Simulation summary

CrTi2F9 (C2) by r2SCAN+U (remark: without LO-TO splitting) → highest Γ-point phonon frequency 683 cm⁻¹
Ba2Nb2TeO10 (Pbca) by DFT-r2SCAN (remark: without LO-TO splitting) → highest Γ-point phonon frequency 881 cm⁻¹
GaRbH2 (Pnma) by DFT-r2SCAN (remark: without LO-TO splitting) → highest Γ-point phonon frequency 1593 cm⁻¹
Fe2Ca3O6 (I4/mmm) by r2SCAN+U (remark: has imaginary modes; without LO-TO splitting) → highest Γ-point phonon frequency 696 cm⁻¹
Ca4BiAsO (I4mm) by DFT-r2SCAN (remark: without LO-TO splitting) → highest Γ-point phonon frequency 362 cm⁻¹
Cu3O2H2F4 (P21/c) by DFT-r2SCAN (remark: without LO-TO splitting) → highest Γ-point phonon frequency 3340 cm⁻¹
Ni2O(SO4) (C2/m) by r2SCAN+U (remark: without LO-TO splitting) → highest Γ-point phonon frequency 1216 cm⁻¹
Bi4Pd4Hf3 (I-42m) by DFT-r2SCAN (remark: without LO-TO splitting) → highest Γ-point phonon frequency 182 cm⁻¹
In2(C2O4)(SeO3)2·4H2O (P-1) by r2SCAN+rVV10 (remark: without LO-TO splitting) → highest Γ-point phonon frequency 3710 cm⁻¹
NaCoH2BP2O9 (P21/c) by r2SCAN+U (remark: without LO-TO splitting) → highest Γ-point phonon frequency 3592 cm⁻¹
C14H10MnN6Ni (C2/m) by r2SCAN+rVV10 (remark: has imaginary modes; without LO-TO splitting) → highest Γ-point phonon frequency 3194 cm⁻¹
Ag3SbS3 (P21/c) by DFT-r2SCAN (remark: without LO-TO splitting) → highest Γ-point phonon frequency 343 cm⁻¹; vs measured: Ag3SbS3 (R3c): highest zone-centre phonon = 322 cm⁻¹ (powder, 77 K, infrared absorption)
ordered AgTe0.5Se0.5S (Cc) by r2SCAN+rVV10 (remark: without LO-TO splitting) → highest Γ-point phonon frequency 349 cm⁻¹
sodium metagallate (R-3m) by DFT-r2SCAN (remark: without LO-TO splitting) → highest Γ-point phonon frequency 580 cm⁻¹
ZrMg4N4 (P-1) by DFT-r2SCAN (remark: without LO-TO splitting) → highest Γ-point phonon frequency 759 cm⁻¹
perovskite sodium uranate(V) by r2SCAN+U (remark: without LO-TO splitting) → highest Γ-point phonon frequency 785 cm⁻¹
FeSi4P4 (P1) by DFT-r2SCAN (remark: without LO-TO splitting) → highest Γ-point phonon frequency 524 cm⁻¹
4H-stannic sulfide by r2SCAN+rVV10 (remark: without LO-TO splitting) → highest Γ-point phonon frequency 362 cm⁻¹; vs measured: SnS2 (P-3m1): highest zone-centre phonon = 339 cm⁻¹ (single crystal, room-temperature far-infrared reflectivity)
Bi2TmO4I (P4/mmm) by DFT-r2SCAN (remark: without LO-TO splitting) → highest Γ-point phonon frequency 547 cm⁻¹
Ca3NF3 (Pm-3m) by DFT-r2SCAN (remark: without LO-TO splitting) → highest Γ-point phonon frequency 378 cm⁻¹
La4Ba3O9 (R3) by DFT-r2SCAN (remark: without LO-TO splitting) → highest Γ-point phonon frequency 595 cm⁻¹
Mo2C (Pbcn) by DFT-r2SCAN (remark: without LO-TO splitting) → highest Γ-point phonon frequency 696 cm⁻¹
Zn2MgO3 (Cc) by DFT-r2SCAN (remark: without LO-TO splitting) → highest Γ-point phonon frequency 557 cm⁻¹
CrCaF6 (R-3) by PBEsol+U (remark: without LO-TO splitting) → highest Γ-point phonon frequency 626 cm⁻¹